Simulation summary

Calculations on Cs2MnCl6 (Fm-3m, no. 225) with LDA yield a maximum atom-resolved spin moment of 2.742 μ_B.
With HSE06, we obtain for Li2NiMn3O8 (R-3m) (+1% biaxial strain in the (0001) plane) (remark: not the ground state) a maximum atom-resolved spin moment of 2.717 μ_B. As measured, unstrained LiNi0.5Mn1.5O4 (cation-ordered cubic spinel, P4332) has an ordered moment of 2.8 μB (for Mn, 5 K, neutron powder diffraction).
With PBEsol, we obtain for VBr2 (P-3m1, no. 164) (at the lattice parameters of VI2) a maximum atom-resolved spin moment of 2.534 μ_B.
With PBE+U, we obtain for Zn2NbVO7 (Ima2) a maximum atom-resolved spin moment of 0.000 μ_B.
Calculations on AgCrS2 (R3m, no. 160) (uniaxial ε_[0001] = +2%, ε⊥ = 0) with r2SCAN+rVV10 yield a maximum atom-resolved spin moment of 3.047 μ_B. Measurements on AgCrS2 (R3m) find an ordered moment of 2.66 μB (for Cr, at 1.5 K, by neutron diffraction, on a powder).
With PBEsol, we obtain for CoZnO2 (P3m1, no. 156) (ordering with P3m1 symmetry, 17% of pairs unlike) a maximum atom-resolved spin moment of 2.440 μ_B.
Calculations on MnZn4 (Im-3m) with revTPSS (remark: not the ground state) yield a maximum atom-resolved spin moment of 2.928 μ_B.
Calculations on heterosite FePO4 with r2SCAN (remark: not the ground state) yield a maximum atom-resolved spin moment of 4.188 μ_B. As measured, it has an ordered moment of 4.15 μB (for Fe, at 2 K, by neutron diffraction, on a powder).